Computed values

DFT (PBEsol) gives hcp Ir (P63/mmc) a density of states within about 0.2 eV of the Fermi level of 1.154 states/eV per atom, a shear modulus (Hill average) of 159.7 GPa, a Young's modulus (Hill average) of 421.1 GPa and an energy relative to the fcc structure of 77.68 meV/atom. Measurements on Ir (Fm-3m) find a Young's modulus of 517 GPa (polycrystal, annealed). Measurements on Ir (fcc, Fm-3m) find a shear modulus of 210 GPa (293 K).

DFT (r2SCAN) predicts that platinum palladium telluride (PtPdTe₄) (P2₁/c, monoclinic) (uniaxial [001] strain of -2.4%) has a longest distance from Te to its first shell of neighbours of 3.054 Å and a mean transverse strain of 0.826 %.

DFT (PBEsol) predicts that wurtzite MgS (P63mc) has a volume of 23.1 Å³ per atom. Experimentally, MgS (Fm-3m) has a volume of 17.61 Å³/atom (diffraction).

DFT (PBEsol) predicts that GaAl6N7 (R3m) (at 10 GPa) has a hole mass (harmonic mean over directions) of 0.735 m_e.

PET-OMat-S (machine-learned potential) predicts that copper zirconium tungsten oxide (CuZrWO₆) (P4₂nm, tetragonal) (+1% (110) biaxial strain) has an energy relative to the unstrained cell of 1.530 meV/atom and a mean in-plane stress, positive in tension of 1.766 GPa.

PET-OMat-S (machine-learned potential) gives vanadium molybdenum nitride (VMo₃N₄) (P3̄m1, trigonal) a volume of 9.8 Å³ per atom.

HSE03 predicts that Ga₃P₂As (P3m1, trigonal) (in the In₃P₂As lattice) has a calculated band gap of 0.00 eV.

r²SCAN+rVV10 predicts that ThRh2Si2 (I4/mmm) (+2.4% biaxial strain in the (100) plane) has a volume of 17.4 Å³ per atom.

HSEsol gives lithium gold copper selenide (LiAu₂CuSe₂) (P6̄m2, hexagonal) a calculated band gap of 0.00 eV.

PBEsol0 gives Pb₃S₂Se (P3̄m1, trigonal) (uniaxial [0001] strain of +0.75%) a calculated smallest direct gap of 1.277 eV.

DFT (LDA) gives Pt5TlAs (P4/mmm) a density of states within about 0.2 eV of the Fermi level of 0.202 states/eV per atom.

MACE-MPA-0 (machine-learned potential) predicts that titanium molybdenum nitride (TiMoN₂) (P4/mmm, tetragonal) (remark: without LO-TO splitting) has a highest zone-center phonon of 424 cm⁻¹.

PET-OMat-S (machine-learned potential) predicts that the Ni-Cu-Sn compound Ni₃Cu₃Sn₂ (R3m, rhombohedral) has a volume of 13.6 Å³ per atom.

DFT (PBEsol) predicts that hafnium tungsten silicide (Hf₄WSi₅) (R3̄m, rhombohedral) has a formation energy of -0.39 eV per atom.

revPBE gives C15 ZrFe₂ (Fd3̄m, cubic) a formation energy of -0.30 eV per atom. Measurements on it find a formation enthalpy of -75 kJ/mol.

HSE06@PBE gives ordered ZnS₀.₆₂₅Se₀.₃₇₅ (P3m1, trigonal) a calculated band gap of 2.54 eV.